Mg3V2O8 in Cmce was studied in DFT (r2SCAN), where its lattice thermal conductivity in its best direction at 300 K by the Boltzmann equation in r2SCAN equals 10.61 W/(m K).
In experiments on GeN2Zn (Pna21), the refractive index is 2.34 (film, at 632.8 nm, in the basal plane, TM guided mode, assumed to be n_y). Within r²SCAN, of the electrons alone, at long wavelengths, orthorhombic GeN2Zn in Pna2_1 is found to have a birefringence of 0.031 and a refractive index of 2.349.
Lu2Pt2O7 (lutetium platinum oxide) in Fd-3m was studied in r²SCANh, where its volume equals 11.6 Å³/atom.
Within r²SCANh, jeppeite (K2O13Ti6) is found to have a static dielectric constant of 31.7.
Within the Boltzmann equation for a metal (on r²SCAN's electron-phonon coupling, with PBEsol's spin-orbit correction), AcPtGe3 (actinium platinum germanide) in I4mm is found to have a mean free path of electrons at 300 K in r2SCAN, with any correction for spin-orbit coupling of 10.8 nm, a phonon-limited resistivity at 300 K of 19.17 μΩ cm, a resistivity at 300 K of a square wire 8 nm wide in r2SCAN, with any correction for spin-orbit coupling of 28.3 μΩ cm, a Drude lifetime of the electrons at 300 K in r2SCAN, with any correction for spin-orbit coupling of 11.4 fs, a ratio of the highest to the lowest resistivity by direction in r2SCAN, with any correction for spin-orbit coupling of 2.83 and a phonon-limited resistivity at 300 K along the best direction in r2SCAN, with any correction for spin-orbit coupling of 15.04 μΩ cm.
ZnMn2Se4 (zinc manganese selenide) in Fd-3m was studied in DFT (r2SCAN), where its density equals 5.39 g/cm³, its energy above competing phases equals 33 meV/atom, its cohesive energy equals 3.35 eV/atom and its states at Fermi level equals 0.39 per eV per atom.
Ca3SnSe4 (calcium tin selenide) in R-3m (temperature: 300) was studied in DFT (r2SCAN), where its lattice thermal conductivity in its best direction at 300 K by the Boltzmann equation in r2SCAN equals 1.71 W/(m K), its mean lattice thermal conductivity with one isotope of each element at 300 K by the Boltzmann equation in r2SCAN equals 1.62 W/(m K), its share of the heat-carrying phonons' scattering that is by four-phonon collisions at 300 K by the Boltzmann equation in r2SCAN equals 20.2 %, its free path beyond which half of the heat is carried at 300 K by the Boltzmann equation in r2SCAN equals 5.0 nm, its lattice thermal conductivity along a at 300 K by the Boltzmann equation in r2SCAN equals 1.71 W/(m K) and its lattice thermal conductivity along b at 300 K by the Boltzmann equation in r2SCAN equals 1.71 W/(m K).
In the lab, ErNiSn (Pnma) shows a volume of 19.88 Å³/atom (diffraction). ErNiSn in Pnma was studied in DFT (r2SCAN), where its volume equals 19.7 Å³/atom.